PBEsol run on Ti3C2F (P-4m2, tetragonal), nitrogen-on-carbon substitution, 1 in 8 finished: cell length a = 2.901 Å, c = 7.886 Å, average bond length at the dopant site (6 nearest neighbors) = 2.181 Å, ΔV_atom/V_atom = -1.567 %
LDA run on MoW2S6, two-dimensional (2D) nanosheet finished: cell length a = 3.120 Å, cell length b = 16.21 Å, thickness d from the bottommost to the topmost atom = 3.116 Å
PBEsol run on zinc-blende ZnS (F-43m, cubic) finished: cell length a = 5.355 Å [lab value: a = 5.409 Å (zincblende, pure end member of linear composition fit)]
PBE run on Ta2Nb4C3 (P-3m1) finished: cell length a = 3.131 Å, c = 14.95 Å
PBE run on ordered ZnS0.6Se0.4 (Cm, monoclinic), gallium-on-zinc substitution (site 3 of 5), 20% Ga finished: cell length a = 13.21 Å, cell length b = 4.074 Å, c = 9.669 Å, average bond length at the dopant site (4 nearest neighbors) = 2.488 Å, ΔV_atom/V_atom = 5.022 %
r2SCAN run on GeSi4C4Sn (R3m, rhombohedral), boron-on-carbon substitution (site 3 of 4), 8.33% B finished: cell length a = 3.312 Å, c = 42.19 Å, average bond length at the dopant site (4 nearest neighbors) = 1.999 Å, ΔV_atom/V_atom = 1.877 %
PBEsol run on clinopyroxene MgGeO3 (C2/c) finished: cell length a = 9.642 Å, cell length b = 8.970 Å, c = 5.193 Å, mass density = 4.363 g cm⁻³, mean nearest-neighbor separation = 1.818 Å, lattice angle β of the conventional cell = 100.7 degrees [lab value: a = 9.59, b = 8.923, c = 5.155 Å (high clinopyroxene, 40 K, X-ray powder diffraction, on the paper's own axes); MgGeO3 (ilmenite, R-3): density 4.97 g/cm³]
r2SCAN run on Nb3CN2 (P-6m2, hexagonal) finished: cell length a = 2.986 Å, c = 8.594 Å
PBEsol run on Al2Ga2P3Cl3 (C2, monoclinic) finished: cell length a = 11.36 Å, cell length b = 6.143 Å, c = 6.321 Å, mass density = 3.278 g cm⁻³, mean nearest-neighbor separation = 2.355 Å, lattice angle β of the conventional cell = 115.6 degrees
PBEsol run on NiTi2 (Fm-3m) finished: cell length a = 5.772 Å
rev-vdW-DF2 run on MoTaS4 (P-6m2, hexagonal) finished: cell length a = 3.246 Å, c = 12.26 Å
PBEsol run on V3Si (P42/mmc), Ta substituting for V (next to 4 Si and 10 V), under +1.5% of biaxial strain in the (001) plane, 16.7% Ta finished: cell length a = 4.721 Å, c = 4.742 Å, average bond length at the dopant site (14 nearest neighbors) = 2.760 Å, ΔV_atom/V_atom = 3.611 %
PBEsol run on Sn4Ni3 (C2/m, monoclinic) finished: cell length a = 12.12 Å, cell length b = 4.034 Å, c = 5.187 Å, mass density = 8.838 g cm⁻³, mean nearest-neighbor separation = 2.570 Å, lattice angle β of the conventional cell = 105.3 degrees [lab value: a = 12.214, b = 4.06, c = 5.219 Å (diffraction, on the paper's own axes), density 8.64 g/cm³]
PBEsol run on SnPbTe2 (P4/nmm) finished: cell length a = 4.501 Å, c = 12.77 Å
PBE run on Cu2S3O12 (R-3), Zn substituting for Cu (site 2 of 2), 1 in 4 finished: cell length a = 8.278 Å, c = 22.47 Å, average bond length at the dopant site (6 nearest neighbors) = 2.104 Å, ΔV_atom/V_atom = -1.083 %
PBEsol run on hexagonal Laves phase Al2Hf finished: cell length a = 5.209 Å, c = 8.641 Å, mass density = 7.604 g cm⁻³, mean nearest-neighbor separation = 2.732 Å, shortest interatomic distance = 2.541 Å [lab value: a = 5.244 Å (MgZn2 type (C14)), density 7.532 g/cm³ (X-ray)]
r2SCAN run on ordered Ta0.5Nb0.5C (R-3m, rhombohedral), vanadium-on-tantalum substitution, 1 in 7 finished: cell length a = 3.151 Å, c = 15.45 Å, average bond length at the dopant site (6 nearest neighbors) = 2.207 Å, ΔV_atom/V_atom = -1.014 %
LDA run on Ga2In2As3Sb (Amm2, orthorhombic) finished: cell length a = 4.176 Å, cell length b = 8.403 Å, c = 11.93 Å, mass density = 5.675 g cm⁻³, mean nearest-neighbor separation = 2.521 Å, mean interatomic distance between gallium and its 4 nearest neighbouring atoms = 2.507 Å
PBE run on MoTaN (P4/nmm, tetragonal), tungsten-on-tantalum substitution, 12.5% W finished: cell length a = 3.086 Å, c = 7.822 Å, average bond length at the dopant site (5 nearest neighbors) = 2.209 Å, ΔV_atom/V_atom = -0.423 %
PBE run on AlBa2Sb (Amm2, orthorhombic) finished: cell length a = 4.573 Å, cell length b = 5.246 Å, c = 12.64 Å, mass density = 4.635 g cm⁻³, mean nearest-neighbor separation = 3.235 Å, shortest interatomic distance = 2.879 Å
PBEsol run on WTiO4 (Imm2), Al substituting for Ti, 1 in 4 finished: cell length a = 3.862 Å, cell length b = 6.051 Å, c = 8.902 Å, average bond length at the dopant site (5 nearest neighbors) = 1.849 Å, ΔV_atom/V_atom = 8.445 %
PBE run on ordered AlAs0.5P0.5 (P-4m2, tetragonal) finished: cell length a = 3.975 Å, c = 5.620 Å
PBEsol run on baddeleyite-type NbNO (P21/c), C substituting for N, 12.5% C finished: cell length a = 4.959 Å, cell length b = 5.049 Å, c = 5.157 Å, average bond length at the dopant site (4 nearest neighbors) = 2.134 Å, ΔV_atom/V_atom = 0.606 %
LDA run on AlInSc3N5 (R3m, rhombohedral) finished: cell length a = 3.125 Å, c = 37.79 Å
PBE run on ordered Hf0.6Zr0.4N (R-3m, rhombohedral), oxygen-on-nitrogen substitution (site 1 of 3), 6.67% O finished: cell length a = 3.228 Å, c = 39.68 Å, average bond length at the dopant site (6 nearest neighbors) = 2.366 Å, ΔV_atom/V_atom = 0.152 %
PBE run on NiRb2Te2 (Immm, orthorhombic) finished: cell length a = 3.910 Å, cell length b = 8.181 Å, c = 10.91 Å, mass density = 4.614 g cm⁻³, mean nearest-neighbor separation = 3.014 Å, shortest interatomic distance = 2.563 Å
PBE+D3(BJ) run on SbScSe2Te (R3m, rhombohedral) finished: cell length a = 3.985 Å, c = 28.61 Å
PBE+D3(BJ) run on ordered MoSe0.75S1.25 (Cm, monoclinic) finished: cell length a = 25.30 Å, cell length b = 3.196 Å, c = 5.526 Å, lattice angle β of the conventional cell = 102.0 degrees
PBEsol run on sulfohalite (Na6S2O8FCl), lead-on-sodium substitution, 1 in 12 finished: cell length a = 10.19 Å, average bond length at the dopant site (5 nearest neighbors) = 2.644 Å, ΔV_atom/V_atom = 2.824 %
LDA run on ScLuO3 (P3m1, trigonal) finished: cell length a = 3.428 Å, c = 5.506 Å, mass density = 7.940 g cm⁻³, mean nearest-neighbor separation = 2.120 Å, shortest interatomic distance = 2.030 Å
PBEsol run on HfScSi (P63/mmc, hexagonal) finished: cell length a = 4.662 Å, c = 5.738 Å, mass density = 7.736 g cm⁻³, mean nearest-neighbor separation = 2.751 Å, shortest interatomic distance = 2.691 Å
r2SCAN run on MgTaNbO6 (P-421m), W substituting for Nb, 1 in 4 finished: cell length a = 4.728 Å, c = 9.168 Å, average bond length at the dopant site (6 nearest neighbors) = 1.944 Å, ΔV_atom/V_atom = -0.163 %